First-principles data

Na6CrFeSi2C2O14 [Pm, monoclinic], under +2.25% shear between [010] and [100] | DFT-HSE06 (remark: not the ground state) | maximum atom-resolved spin moment: 4.129 μ_B | strain energy E_s: 0.650 meV atom⁻¹ | tangential stress: 0.803 GPa
SrVO2H [P4/mmm, tetragonal] | DFT-r2SCAN | maximum atom-resolved spin moment: 1.670 μ_B; vs expt.: ordered moment = 1.56 μB (for V)
Ag2RuBr6 [R-3, rhombohedral] | DFT-PBEsol | maximum atom-resolved spin moment: 1.035 μ_B
TiNbMo2O6 [R3, rhombohedral], in the TiVMo2O6 lattice | DFT-HSE06 | maximum atom-resolved spin moment: 1.894 μ_B
Y2ZnMnO6 [C2/m], spins alternating (001) planes | DFT-PBEsol | maximum atom-resolved spin moment: 2.395 μ_B | energy relative to the FM-initialized state: -2.74 meV per Mn atom
LiAgVF6 [P312, trigonal] | DFT-HSE06 (remark: doubtful: the run may have ended in a false, metastable or unconverged electronic or spin state) | maximum atom-resolved spin moment: 1.201 μ_B
Pb4MnSe4Te [I-4, tetragonal] | DFT-PBEsol | maximum atom-resolved spin moment: 4.130 μ_B
LuVNO [P4/mmm] | DFT-HSE06 | maximum atom-resolved spin moment: 2.511 μ_B
RbCuInF6 [P312, trigonal] | rev-vdW-DF2 | maximum atom-resolved spin moment: 0.741 μ_B
ErAgTe2 [P-421m, tetragonal] | N12-SX | maximum atom-resolved spin moment: 2.983 μ_B
CrSI [Pmmn, orthorhombic] | DFT-HSE06 | maximum atom-resolved spin moment: 2.886 μ_B
Cs2InCrI6 [Fm-3m, cubic] | DFT-r2SCAN (remark: not the ground state) | maximum atom-resolved spin moment: 3.269 μ_B
EuAgTeF [P4/nmm, tetragonal] | r2SCANh | maximum atom-resolved spin moment: 6.617 μ_B
Li2InNiF8 [Cmmm] | HSE12 | maximum atom-resolved spin moment: 0.922 μ_B
TiNiGe [P-6m2, hexagonal], in the TiIrGe lattice | DFT-r2SCAN (remark: doubtful) | maximum atom-resolved spin moment: 0.132 μ_B
TiTcNiAl [F-43m, cubic], in the TiTcPtAl lattice | DFT-HSE06 | maximum atom-resolved spin moment: 0.000 μ_B
Sr2MnWO6 [P21/c, monoclinic], (100) plane strained biaxially by +2.4% | DFT (LDA) (remark: not the ground state) | maximum atom-resolved spin moment: 4.370 μ_B; vs expt.: unstrained Sr2MnWO6 (P21/c): ordered moment = 4.54 μB (for Mn, 2.4 K, neutron powder diffraction)
LaVNO [P4/mmm, tetragonal] | mTASK | maximum atom-resolved spin moment: 2.746 μ_B
In2VF6 [C2/m, monoclinic], ferromagnetic | BEEF-vdW | maximum atom-resolved spin moment: 1.047 μ_B
GdBi2O4Cl [P4/mmm, tetragonal], (001) plane strained biaxially by -1% | DFT-HSE06 | maximum atom-resolved spin moment: 6.898 μ_B | strain energy E_s: 2.691 meV atom⁻¹ | average in-plane stress (tensile positive): -2.542 GPa
Cs2ReF6 [P-3m1, trigonal], (0001) plane strained biaxially by +1.5% | mBJ | maximum atom-resolved spin moment: 2.705 μ_B
VWMoSe6 [P3m1, trigonal] | DFT-PBEsol | maximum atom-resolved spin moment: 0.000 μ_B
Sm6TaO12 [R-3, rhombohedral] | DFT-r2SCAN | maximum atom-resolved spin moment: 4.760 μ_B
Pr2Ti2O5S2 [I4/mmm] | PBEsol+SOC | maximum atom-resolved spin moment: 1.764 μ_B | largest orbital moment magnitude on any atom: 1.658 μ_B